Computed values

| Compound | Symmetry | System | Method | Remark | Result | experiment |
|---|---|---|---|---|---|---|
| gamma-Y2Si2O7 | P21/c | (010) surface, 5.4 Å film | rev-vdW-DF2 | - | electron affinity 2.87 eV | - |
| La3LuO6 | P3m1 | (11-20) surface, 7.7 Å film | PBE | - | calculated smallest direct gap 2.783 eV | - |
| RuCoNiGe6 | P3m1 | - | optB88-vdW | - | density of states within about 0.4 eV of the Fermi level 0.481 states/eV per atom | - |
| hcp Y | P6₃/mmc, hexagonal | (101̄1)-oriented surface, t_film = 8.2 Å | PBEsol | - | work function 3.21 eV | Y (P63/mmc): work function = 3.1 eV (photoelectric measurement) |
| YTh | P4/mmm | - | PET-MAD-S 1.6 (machine-learned potential) | - | shear modulus (Hill average) 22.30 GPa; Young's modulus (Hill average) 54.62 GPa; energy of mixing from Th and Y in the Fm-3m structure -7.949 meV/atom; Poisson's ratio (Hill average) 0.225; longitudinal speed of sound in a polycrystal 2.750 km/s; transverse speed of sound in a polycrystal 1.639 km/s | - |
| rhombohedral Ta₃TiC₃ | R3m, rhombohedral | (112̄0)-oriented surface, t_film = 4.6 Å | PBE | - | calculated band gap 0.00 eV | - |
| monoclinic KO₃Cl | - | (010)-oriented surface, t_film = 16.8 Å | PBEsol | - | ionization potential 6.70 eV | - |
| orthorhombic NiPtGe | Pmmn, orthorhombic | (100)-oriented surface, t_film = 5.6 Å | PET-OMat-S (machine-learned potential) | - | surface energy 1.14 J/m2 | - |
| monoclinic ReW₄ | C2/m, monoclinic | (100)-oriented surface, t_film = 12.9 Å | PET-MAD-S 1.6 (machine-learned potential) | - | surface energy 3.83 J/m2 | - |
| monoclinic Bi₈O₈Te₃Se | C2/m, monoclinic | - | SevenNet-l3i5 (machine-learned potential) | - | shear modulus (Hill average) 24.50 GPa; Young's modulus (Hill average) 65.62 GPa; highest zone-centre vibration of the computed cell 422.1 cm⁻¹; energy of mixing from Bi2O2Se and Bi2O2Te in the I4/mmm structure 1.914 meV/atom; Poisson's ratio (Hill average) 0.339; longitudinal speed of sound in a polycrystal 3.306 km/s | - |
| trigonal ordered In₀.₅Ga₀.₅S₀.₅Se₀.₅ | P3m1, trigonal | - | PBE+D3(BJ) | - | lattice constant a 3.811 Å; lattice constant c 16.04 Å; density 4.865 g/cm³; mean distance to the nearest neighbour 2.508 Å; mean distance from Ga to its 4 nearest neighbours 2.493 Å | - |
| tetragonal W₄Nb | I4/mmm, tetragonal | neutral W vacancy (V_W) (next to 4 Nb and 4 W), Nb-rich case, periodic cell with 25 atoms | SCAN | doubtful: it includes the strain energy of another functional's geometry | formation energy 3.79 eV | - |
| orthorhombic ordered Sn₀.₅Ge₀.₅ | Imm2, orthorhombic | In-for-Sn substitution (In_Sn) (site 5 of 5), substitution level 1/15 | r²SCAN | - | lattice constant a 4.304 Å; lattice constant b 4.336 Å; lattice constant c 30.87 Å; mean distance from the doped site to its 4 nearest neighbours 2.639 Å; change in volume per atom -0.110 % | - |
| MgO | Fm-3m | (001) surface, 8.4 Å film | PBEsol | - | calculated band gap 3.61 eV | bulk MgO (Fm-3m): band gap = 7.8 eV (direct) |
| LuN | - | (001) film, t ≈ 10 Å, outermost Lu atoms replaced with Sc | PBE | - | mean distance to the nearest neighbour 2.214 Å; height between the outermost atoms 6.878 Å; distance from a replaced site to the nearest atom of the rest of the film 2.189 Å | - |
| Al2PAs | R3m | neutral As vacancy, under +1.2% of biaxial strain in the (0001) plane ({111} on the underlying cubic axes), 28-atom cell, from the pure elements | r2SCAN+rVV10 | doubtful: it includes the strain energy of another functional's geometry | formation energy 4.78 eV | - |